Computed values

DFT (LDA) predicts that MgZn3O4 in P3m1 (+4.5% uniaxial strain along [0001], other dimensions held) has a calculated electronic band gap of 0.96 eV. Measurements on Mg0.25Zn0.75O (alloy, wurtzite, P63mc) find a band gap of 3.8 eV (film, 300 K, optical absorption). HSE06@PBE gives GeHf2O6 in C2 (+3.6% biaxial strain in the (100) plane, other dimensions held) a calculated electronic band gap of 5.85 eV. HSE06@PBE predicts that MoSeTe in P63mc has a calculated electronic band gap of 1.08 eV. DFT-r2SCAN predicts that Ag2CuPb in P-6m2 (pressurized to 4 GPa) has a calculated electronic band gap of 0.00 eV. DFT (LDA) gives AlBN2 in R3 a calculated electronic band gap of 2.00 eV. r2SCAN+D3(BJ) predicts that Al2NbSbO8 in Cm has a calculated electronic band gap of 3.76 eV. rev-vdW-DF2 predicts that Ge2BiGaS5 in P3m1 (pressurized to 1.5 GPa) has a calculated electronic band gap of 0.22 eV. PBEsol+U gives Ba3SrMn4O12 in P-3m1 (remark: not the ground state) a calculated electronic band gap of 0.53 eV.